Simulation summary

formula; space group; case; functional; remark; result; measured
PbSb2Te4; -; freestanding sheet; rev-vdW-DF2; -; "unit cell dimension a 4.360 Å; mean nearest-neighbour (NN) spacing 3.097 Å; vertical height h between the lowest and highest atoms 11.27 Å"; -
C; -; sheet, two layers, parallel, C over a hollow; r²SCAN+rVV10; doubtful; work function Φ 4.32 eV; -
Ti4Al2BiSb; Pmm2; 2 + 2 superlattice; PBE; -; "crystal density 6.492 g/cm³; mean nearest-neighbour (NN) spacing 2.854 Å; unit cell dimension a 3.940 Å; length of lattice vector b 16.67 Å; unit cell dimension c 4.488 Å; mean bond length at the Bi site for 12-fold coordination 2.997 Å"; -
MgSO4; Cmcm; -; MACE-MPA-0 (machine-learned potential); -; atomic volume 11.5 Å³/atom; volume = 10.96 Å³/atom (4 K, diffraction)
Zn2SeTe; P3m1, No. 156; -; PBE; -; harmonic mean of the directional hole effective masses 0.204 m₀; -
FeRuCo3Ni3 intermetallic; Pmm2, No. 25; superlattice with a 2 + 2 repeat; PET-OMat-S (machine-learned potential); -; enthalpy of formation 0.05 eV/atom; -
HfSi2C3; P63mc, No. 186; -; PBE; -; atomic volume 12.4 Å³/atom; -
GeSnSSe; P4/mmm; -; LDA; -; enthalpy of formation -0.32 eV/atom; -
MoSe2 (molybdenum selenide); -; freestanding sheet; HSE06@PBE; -; computed smallest valence-to-conduction band gap at the same k-point 2.171 eV; -
In2SeS; -; freestanding sheet, bilayer, 180° twist, Se on top of S; PBE+D3(BJ); -; interlayer binding energy of the bilayer 0.183 J/m²; -
AlCdC2Ni6; P4/mmm, No. 123; superlattice with a 1 + 1 repeat; LDA; doubtful: it includes the strain energy of another functional's geometry; enthalpy of formation -0.16 eV/atom; -
IrO2 (iridium oxide); -; freestanding sheet, 180°-twisted bilayer with O directly above non-interfacial O; r²SCAN+rVV10; -; N(E) within ~0.2 eV of EF 0.840 states/eV per atom; -
AgAuCu2Sn2; I4mm; 1 + 1 superlattice; MACE-MPA-0 (machine-learned potential); -; bulk modulus K 72 GPa; -
Sn2Ge2SSe2Te; Pm; 2 + 2 superlattice; GW (G₀W₀@PBE); -; computed band-gap energy 0.60 eV; -
WO3; P4/nmm; -; GW (G₀W₀@PBE); -; computed band-gap energy 1.19 eV; WO3 (P21/c): band gap = 2.72 eV
Hf2ZrSnH8 (hafnium zirconium tin hydride); R-3m, No. 166; superlattice with a 1 + 1 repeat; LDA; doubtful: it includes the strain energy of another functional's geometry; enthalpy of formation -0.47 eV/atom; -
SnSiGe2; P3m1; -; SCAN; -; computed band-gap energy 0.00 eV; -
Co2PdPtNi2 intermetallic; P3m1, No. 156; superlattice with a 2 + 2 repeat; PBEsol; -; "N(E) within ~0.4 eV of EF 1.195 states/eV per atom; degree of spin polarisation around EF -64.46 %; highest spin magnetic moment among all atomic sites 1.816 μB"; -
cubic Laves phase YIr2; -; -; PBE; -; N(E) within ~0.4 eV of EF 0.711 states/eV per atom; -
Ni2SeS; P-6m2; 1 + 1 superlattice; PET-OMat-S (machine-learned potential); -; enthalpy of formation -0.24 eV/atom; -
CoPtNi intermetallic; P3m1, No. 156; -; PBEsol; -; "N(E) within ~0.4 eV of EF 1.181 states/eV per atom; degree of spin polarisation around EF -63.13 %; highest spin magnetic moment among all atomic sites 1.800 μB"; -
HfSTe; -; freestanding sheet; PBE+D3(BJ); -; N(E) within ~0.2 eV of EF 0.221 states/eV per atom; -
WMoP2As2; Cm; -; MACE-MPA-0 (machine-learned potential); -; enthalpy of formation -0.25 eV/atom; -
1T-NiTe2; P-3m1, No. 164; -; AM05; -; enthalpy of formation -0.12 eV/atom; formation enthalpy = -0.304 eV/atom (298 K)